DFT results

NF3 in P63mc | r2SCAN meta-GGA | computed bandgap 7.45 eV
alpha-MoO$_{3}$ in Pnma | HSE06 hybrid DFT | computed bandgap 3.28 eV; vs experiment: band gap 3.03 eV (orthorhombic, powder, UV-vis diffuse reflectance)
Ag$_{2}$CaTe$_{2}$ in P$\bar{3}$m1 | G0W0 with spin-orbit coupling | computed bandgap 1.79 eV
CuAsTe$_{2}$ in C2/m | r2SCAN+rVV10 | computed bandgap 0.27 eV
InO$_{4}$N in I$\bar{4}$ | r2SCAN+rVV10 | computed bandgap 3.10 eV
Pd$_{2}$B in Fm$\bar{3}$m | r2SCAN meta-GGA | computed bandgap 0.00 eV
CsBrCl$_{2}$ in P6$_{3}$/mmc | HSE06+D3 | computed bandgap 3.66 eV
BeSnB$_{2}$O$_{6}$ in R$\bar{3}$ | HSE06 hybrid DFT | computed bandgap 5.90 eV
Mg5Te4Se in P3m1 | HSE06 hybrid DFT | computed bandgap 2.71 eV
SnPbS$_{2}$ in P2$_{1}$/m | HSE06 hybrid DFT | computed bandgap 1.49 eV; vs experiment: SnPbS2 (Pnma): optical gap 1.05 eV
MgSi$_{2}$O$_{5}$ in Cmme | DD-r2SCANH | computed bandgap 9.72 eV
Tl$_{2}$Mg$_{2}$S$_{3}$O$_{12}$ in P2$_{1}$3, start: r²SCAN | GW (G0W0 from r2SCAN) | computed bandgap 7.97 eV
Be$_{2}$SiS$_{4}$ in P2$_{1}$ | HSE06 hybrid DFT | computed bandgap 3.78 eV
GaCsP in P4$_{2}$/mcm | HSEsol | computed bandgap 0.98 eV
PbCa$_{2}$S$_{3}$ in P$\bar{3}$m1 | DD-RSH-CAM with spin-orbit coupling | computed bandgap 1.95 eV
Li$_{2}$Ge$_{2}$Te$_{3}$ in Cm | r2SCANh | computed bandgap 1.57 eV
Rh$_{3}$Ga$_{3}$InAu$_{7}$O$_{14}$ in P6$_{3}$ | HSE06 hybrid DFT | computed bandgap 1.69 eV
4H-SnS$_{2}$ | HSE06+D3 | computed bandgap 2.00 eV; vs experiment: band gap 2.22 eV (4-layer polytype, optical absorption)
AuAgK$_{2}$S$_{2}$ in C2/m | r2SCANh | computed bandgap 3.06 eV
Cu$_{2}$SrO$_{4}$ in Cmmm | HSE06 hybrid DFT | computed bandgap 2.49 eV
CaHgO2 in R-3m | an optimally tuned hybrid with spin-orbit coupling | computed bandgap 4.46 eV
LaLuSc2O6 in Pmc21 | DD-RSH-CAM with spin-orbit coupling | computed bandgap 7.48 eV
Hf$_{2}$YRbO$_{6}$ in C2/m | r2SCAN0 | computed bandgap 6.89 eV
GaInNi$_{2}$Ta$_{2}$ in P$\bar{4}$m2 | HSE06 hybrid DFT | computed bandgap 0.28 eV
β-MoMgO$_{4}$ | HSE06 hybrid DFT | computed bandgap 5.20 eV; vs experiment: optical gap 4.97 eV (the energy at which the edge's Urbach tails converge, from 100 to 500 K, by optical absorption, on a single crystal)
monoclinic ZrO$_{2}$ | an optimally tuned hybrid with spin-orbit coupling | computed bandgap 5.73 eV; vs experiment: band gap 5.5 eV
orpiment (As$_{2}$S$_{3}$) in P2$_{1}$/c | HSE06 hybrid DFT | computed bandgap 2.72 eV; vs experiment: band gap 2.7 eV (monoclinic alpha (orpiment), optical absorption)
Pt$_{2}$BaAs in I4$_{1}$/amd | r2SCAN+rVV10 | computed bandgap 0.00 eV
HfGeS$_{4}$ in Pnma | HSEsol | computed bandgap 1.68 eV
Fe3RhO6 in R3 | r2SCAN+U | computed bandgap 1.24 eV
CdCuTlSiS$_{4}$ in P3$_{1}$ | HSE06 hybrid DFT | computed bandgap 2.80 eV
Ga$_{2}$Li in P6$_{2}$22 | r2SCAN meta-GGA | computed bandgap 0.00 eV